[r2SCAN+U] FeAlTiO5 [C2/m, No. 12]: K0 = 188 GPa
[r²SCAN] MnFe3Si4 [R3, No. 146]: K0 = 210 GPa
[r2SCAN+rVV10] YBiTe3 [R3m, No. 160]: K0 = 30 GPa
[r²SCAN] tetragonal dimanganese boride: K0 = 218 GPa
[r²SCAN] LiPdH3 [Pm-3m, No. 221]: K0 = 93 GPa
[r²SCAN] Mo3Ni3C [Fd-3m]: K0 = 283 GPa
[r²SCAN] NaFe4B4 [P42/n, No. 86]: K0 = 140 GPa
[r2SCAN+U] CuTaO3 [C2/m]: K0 = 63 GPa
[r²SCAN] platinum manganese [P4/mmm, No. 123]: K0 = 182 GPa
[r²SCAN] ZrTi2O [Cmmm, No. 65]: K0 = 152 GPa
[r²SCAN] MnFe2Co [I4/mmm, No. 139]: K0 = 151 GPa
[r²SCAN] TmCoIn5 [P4/mmm, No. 123]: K0 = 79 GPa
[r²SCAN] NbRh4Pt4 [I4/mmm]: K0 = 270 GPa
[r²SCAN] Ca5Ga2N4 [Cmce, No. 64]: K0 = 75 GPa
[r²SCAN] DyNiZn [Pnma]: K0 = 97 GPa
[r²SCAN] BeAl2S4 [I-42m]: K0 = 62 GPa
[r2SCAN+rVV10] In2TeS4 [I4/m]: K0 = 27 GPa
[r²SCAN] BaSbO2Cl [Cmcm, No. 63]: K0 = 48 GPa
[r²SCAN] D022 titanium trialuminide: K0 = 116 GPa [experiment: bulk modulus 97 GPa (ultrasonic pulse echo)]
[r²SCAN] Mn2GaC MAX phase [P63/mmc]: K0 = 165 GPa
[r²SCAN] τ-MnAl [P4/mmm]: K0 = 97 GPa
[r2SCAN+U] GaCrTeO6 [P42nm, No. 102]: K0 = 218 GPa
[r2SCAN+rVV10] CaPt2In7 [I4/mmm]: K0 = 76 GPa
[r²SCAN] Sc5CS4 [I4/m, No. 87]: K0 = 106 GPa